Calculated properties

At the HSE06 level, ZnGaPS in R3m shows a calculated least direct gap of 2.85 eV and a calculated band gap with spin-orbit coupling of 2.75 eV. At the r2SCAN level, a (001) slab of Ge₂PtSm in Immm shows a surface energy of 1.2 J/m². According to G₀W₀@r²SCAN, before the exciton, AlAsO₄ in I4̄ has a calculated band gap by G0W0, before the exciton of 8.57 eV. At the r2SCAN level, the (201) surface of TaFePd6 in P4/mmm shows a surface energy of 1.8 J/m². At the r2SCAN level, GeHf in Pnma shows a shear modulus of 73 GPa and a Young's modulus of 185 GPa. At the r²SCAN+D4 level, C₂F₆ in C2/m shows a magnetic moment of 0.0 μB per atom. According to r²SCAN+U, 3R-CuLaO₂ has a bulk modulus of 107 GPa. Measurements on it find a bulk modulus of 154 GPa (delafossite, rhombohedral, powder, high-pressure XRD). At the r2SCAN level, CoHf in Pm3̄m shows a shear modulus of 78 GPa and a Young's modulus of 198 GPa. At the r2SCAN level, Fe4Al3 in P1 shows a formation energy of -0.2 eV per atom. According to r²SCAN, at 300 K with vibrations, B₂C₆Ca in Fmm2 has a volume at 300 K with vibrations by r2SCAN of 11.53 Å³ per atom. At the RPBE level, Ag₂Al₃Ba in P6/mmm (compare: elements) shows a volume in RPBE of 22.55 Å³ per atom and a formation energy in RPBE of -0.236 eV per atom. At the r2SCAN level, Co₄MnSn₆ in Cm shows a density of 8.31 g/cm³, an energy above competing phases of 124 meV/atom, a cohesive energy of 3.71 eV/atom and a states at Fermi level of 0.43 per eV per atom. According to r²SCAN+rVV10, the (10-10) surface of CsMgI3 in P63/mmc has a surface energy of 0.2 J/m². According to the RPA on the volume (on r²SCAN's orbitals), H₆La₂Th in I4/mmm has a volume by the RPA of 14.25 Å³ per atom. According to diffusion Monte Carlo on cohesion (with LDA's fixed nodes), wurtzite-derived Mg₂N₃P has a cohesive energy by diffusion Monte Carlo of 4.62 eV per atom. According to r2SCAN, a (210) slab of Hf₂MoSi₂ in P4/mbm has a work function of 4.3 eV. According to r2SCAN, Hf₂In₃Zr₃ in P6₃/mcm has a formation energy of -0.3 eV per atom. At the r2SCAN level, monoclinic FeNbO₄ in P2/c shows a bulk modulus of 199 GPa. According to PBEsol+DMFT at 600 K with a fixed double counting, paramagnetic, NiZn₄Zr in Cmcm (double counting: fixed, bands: pbesol, kelvin: 600) has a paramagnet's gap by DMFT of 0.0 eV, a mass enhancement by DMFT of 1.10, an electronic heat capacity coefficient γ by DMFT, per formula unit of 7.2 mJ/(mol K²), a paramagnet's largest lasting local moment along one axis by DMFT of 0.04 μB and a largest instantaneous local moment along one axis by DMFT of 0.92 μB. At the r2SCAN level, Al₈DyFe₄ in I4/mmm shows a formation energy of -0.4 eV per atom. At the r2SCAN level, a (100) slab of chalcopyrite As₂CdSn shows a surface energy of 0.6 J/m². At the r²SCAN+U+rVV10 level, CrCuO₂ in R3̄m shows a volume of 11 Å³ per atom. In experiments on it, the volume is 10.91 Å³/atom (diffraction). According to r2SCAN, B₂Rh₃Y in P6/mmm (non-spin-polarized) has a volume of 13 Å³ per atom. According to r2SCAN, Ni6AlGe in Fm-3m has a magnetic moment of 0.2 μB per atom.